DFT results

According to SevenNet-l3i5 (machine-learned potential), PdNi2 in Immm (-1% biaxial strain in the (010) plane) has an atomic volume of 12.5 Å³ per atom. At the PET-MAD-S 1.6 (machine-learned potential) level, ordered Ba0.5Ca0.5F2 in P4/mmm, no. 123 shows an atomic volume of 16.5 Å³ per atom. At the PBEsol level, AuAg2 in I4/mmm, no. 139 shows an atomic volume of 16.9 Å³ per atom. At the PET-OMat-S (machine-learned potential) level, ordered Cd0.5Zn0.5S in P3m1, no. 156 (under biaxial strain of +1% in the (0001) plane) shows an atomic volume of 23.4 Å³ per atom. According to PBE, CoPtCu2Al8 in C222 has an atomic volume of 15.0 Å³ per atom. At the PET-OMat-S (machine-learned potential) level, BVO4 in I-4, no. 82 (P = 4 GPa) shows an atomic volume of 12.4 Å³ per atom. At the PBE level, ZrSn3S8 in R-3m (+3% biaxial strain in the (0001) plane) shows an atomic volume of 25.6 Å³ per atom. At the MACE-MPA-0 (machine-learned potential) level, NdZnSbO in P4/nmm, no. 129 (under biaxial strain of -1.5% in the (001) plane) shows an atomic volume of 20.8 Å³ per atom. At the EAM (force field) level, Co3Al in P-3m1, no. 164 (-2% strain applied along the [11-20] axis) shows an atomic volume of 11.5 Å³ per atom. At the PBE level, B1 NbC shows an atomic volume of 11.2 Å³ per atom. As measured, NbC (Fm-3m) has a volume of 11.16 Å³/atom (diffraction). At the PBE level, Ag2Sn3 in P-3m1 (-1% uniaxial strain along [11-20]) shows an atomic volume of 25.2 Å³ per atom. According to PET-OMat-S (machine-learned potential), C15 CaIr2 in Fd-3m, no. 227 has an atomic volume of 18.1 Å³ per atom. At the PBEsol level, wurtzite InN (under biaxial strain of +2% in the (10-10) plane) shows an atomic volume of 15.8 Å³ per atom. Experiment gives unstrained InN (P63mc) a volume of 15.39 Å³/atom (diffraction). At the MACE-MPA-0 (machine-learned potential) level, CuCoS2 in R-3m, no. 166 shows an atomic volume of 16.0 Å³ per atom. At the r2SCAN+rVV10 level, Na4RuPtSb4 in C2/m, no. 12 (+2.25% strain applied along the [010] axis) shows an atomic volume of 25.1 Å³ per atom. At the PET-OMat-S (machine-learned potential) level, KSbSe2 in P2/c, no. 13 (+3% strain applied along the [001] axis) shows an atomic volume of 35.2 Å³ per atom. Experimentally, unstrained KSbSe2 (P-1) has a volume of 30.48 Å³/atom (diffraction). At the rVV10 level, GeSb2Se4 in I-4m2 shows an atomic volume of 27.5 Å³ per atom. According to LAK, bcc Mo has an atomic volume of 16.3 Å³ per atom. Experimentally, Mo (Im-3m) has a volume of 15.59 Å³/atom (diffraction). At the PBE level, RbCaCo4P4 in P4/mmm, no. 123 shows an atomic volume of 17.1 Å³ per atom. According to EAM (force field), Pt3Cu in P-6m2, no. 187 has an atomic volume of 14.0 Å³ per atom. According to r2SCAN+SOC, CaPb2 in P63/mmc, no. 194 (under biaxial strain of -2% in the (0001) plane) has an atomic volume of 31.7 Å³ per atom. According to PET-OMat-S (machine-learned potential), Li2TeO3 in Cc, no. 9 (under biaxial strain of +0.5% in the (100) plane) has an atomic volume of 13.0 Å³ per atom. As measured, unstrained Li2TeO3 (C2/m) has a volume of 27.53 Å³/atom (diffraction). At the PBE level, ordered Sn0.25Ge0.375Si0.375 in P3m1, no. 156 shows an atomic volume of 25.3 Å³ per atom. According to PET-OMat-S (machine-learned potential), RhPt2 in P-3m1, no. 164 has an atomic volume of 15.1 Å³ per atom. According to PBE+D3(BJ), ordered SnS1.75Se0.25 in Cm, no. 8 (+2% strain applied along the [001] axis) has an atomic volume of 23.1 Å³ per atom. According to BLYP, NaMgP in P63mc, no. 186 has an atomic volume of 26.4 Å³ per atom. At the MEAM (force field) level, Mn6FeNi7 in P4/mmm, no. 123 (under biaxial strain of -4.5% in the (001) plane) shows an atomic volume of 12.1 Å³ per atom. According to PBEsol, InGaN2 in P3m1 (-0.5% uniaxial strain along [11-20]) has an atomic volume of 13.4 Å³ per atom. At the PET-MAD-S 1.6 (machine-learned potential) level, InAlSb2 in P-4m2 (-2.25% biaxial strain in the (001) plane) shows an atomic volume of 31.4 Å³ per atom. According to TPSS, PdSn in R-3m has an atomic volume of 18.8 Å³ per atom. In experiments on PdSn (Pnma), the volume is 18.74 Å³/atom (diffraction). According to PET-MAD-S 1.6 (machine-learned potential), Sc2Y in R-3m, no. 166 has an atomic volume of 27.8 Å³ per atom. At the PBE+D3 level, K2AuP in Cmcm, no. 63 shows an atomic volume of 27.9 Å³ per atom. Measurements on it find a volume of 27.90 Å³/atom (diffraction).